Computed values

Task: estimate the PBE result for Ba2TiSnO6 (P4/mmm) (+1.2% uniaxial strain along [001]).
Answer: volume 13.9 Å³ per atom

Q: What does PBE give for tetragonal K5Sr2Bi3 (I4/mmm)?
A: The volume is 44.9 Å³ per atom.

Task: estimate the r²SCAN result for orthorhombic Pd2InGe (Pmn21).
Answer: volume 17.6 Å³ per atom

Task: estimate the LDA result for In4GaAsSb4 (R-3m) (at 2 GPa).
Answer: volume 24.4 Å³ per atom

Q: What does PBE give for hexagonal Lu2NiSn3 (P63/mmc)?
A: The volume is 22.9 Å³ per atom.

Task: estimate the PET-OMat-S (machine-learned potential) result for monoclinic CoPtPdNi (Pm) (under biaxial strain of +1% in the (001) plane).
Answer: volume 13.4 Å³ per atom

Q: What does MACE-MPA-0 (machine-learned potential) give for monoclinic Pb2SiSe4 (P21/c) (under uniaxial strain of +3% in the [001] direction)?
A: The volume is 31.2 Å³ per atom.
Experimentally, unstrained Pb2SiSe4 (P21/c) has a volume of 27.97 Å³/atom (diffraction).

Q: What does PBEsol give for rhombohedral ScAlO3 (R3) (under biaxial strain of -0.5% in the (0001) plane)?
A: The volume is 9.9 Å³ per atom.
In experiments on unstrained ScAlO3 (Pnma), the volume is 9.30 Å³/atom (293 K, diffraction).

Task: estimate the SevenNet-l3i5 (machine-learned potential) result for rhombohedral In (R-3m) (remark: doubtful: it relaxed to a cell whose proportions differ from the given one's by over 8%).
Answer: volume 27.7 Å³ per atom
Measurements on In (I4/mmm) find a volume of 25.49 Å³/atom (diffraction).

Task: estimate the LDA result for PbSi3C2Ge2 (P3m1) (at 4 GPa).
Answer: volume 15.1 Å³ per atom

Q: What does MACE-MPA-0 (machine-learned potential) give for rhombohedral Li2PtOsO6 (R-3)?
A: The volume is 10.3 Å³ per atom.

Q: What does PET-OMat-S (machine-learned potential) give for monoclinic Pt2Ni2GeSi3 (Pm) (under uniaxial strain of +1.5% in the [100] direction)?
A: The volume is 14.2 Å³ per atom.